First-principles data

YVO4 [I41/amd] by HSEsol => calculated E$_{g}$ (direct) 4.58 eV; vs experiment: optical gap 4.0 eV (approximate absorption edge)
VAg$_{3}$O$_{4}$ [No. 15] by B3LYP => calculated E$_{g}$ (direct) 3.05 eV
spinel Sc$_{2}$CdS$_{4}$, on the r2SCAN structure by LC-ωPBE => calculated E$_{g}$ (direct) 6.77 eV; vs experiment: optical gap 2.3 eV (spinel, optical absorption)
orthorhombic SiP [No. 36] by MS2 => calculated E$_{g}$ (direct) 2.05 eV; vs experiment: band gap 1.71 eV
rhodochrosite (MnCO3) [R-3c] by B3LYP => calculated E$_{g}$ (direct) 5.62 eV
Ba2CuTeO6 [C2/m], on the r2SCAN structure by r2SCAN0 => calculated E$_{g}$ (direct) 4.98 eV
beta-NaFeO2-type ZnGeN$_{2}$, on the r2SCAN structure by an optimally tuned hybrid with spin-orbit coupling => calculated E$_{g}$ (direct) 3.54 eV; vs experiment: band gap 3.4 eV (beta-NaFeO2-type orthorhombic, powder, UV-vis diffuse reflectance)
CsSmGeSe4 [P212121] by r2SCAN-L (remark: 4f levels left out) => calculated E$_{g}$ (direct) 1.94 eV; vs experiment: band gap 2.2 eV (orthorhombic)
VTl$_{3}$S$_{4}$ [No. 217], on the r2SCAN+rVV10 structure by r2SCANh => calculated E$_{g}$ (direct) 2.70 eV; vs experiment: optical gap 1.8 eV (optical transmittance edge)
V$_{2}$ZnBa$_{2}$O$_{8}$ [No. 14] by BLYP => calculated E$_{g}$ (direct) 3.34 eV
NbS2Cl2 [C2/m], on the r2SCAN+rVV10 structure by DD-r2SCANH with spin-orbit coupling => calculated E$_{g}$ (direct) 2.94 eV
defect stannite In$_{2}$HgTe$_{4}$ by B3LYP => calculated E$_{g}$ (direct) 1.32 eV; vs experiment: band gap 0.9 eV (defect stannite, single crystal, 300 K, direct, E perpendicular to c, electroreflectance)